First-principles data

| compound | symmetry | case | lab value | method | remark | result |
|---|---|---|---|---|---|---|
| 3R-tungsten(IV) sulfide | R3m | strained +3.6% in shear between [11-20] and [1-100] | unstrained WS2 (P63/mmc): highest zone-centre phonon 438.3 cm⁻¹ (powder, 300 K, infrared reflectance) | HSE06+D3 | without LO-TO splitting | top optical phonon 457 cm-1 |
| Al2SSeTe | Cc | - | - | SevenNet-l3i5 (machine-learned potential) | without LO-TO splitting | top optical phonon 427 cm-1 |
| Ti4SiC2S | P-6m2 | - | - | PET-OMat-S (machine-learned potential) | - | lowest optical phonon at the zone centre (negative if imaginary) 131.2 cm⁻¹ |
| ZnTiO3 | Cmc21 | -1.5% uniaxial strain along [010] | unstrained ZnTiO3 (R-3): band gap 3.06 eV | PBEsol | - | theoretical smallest direct gap 2.554 eV |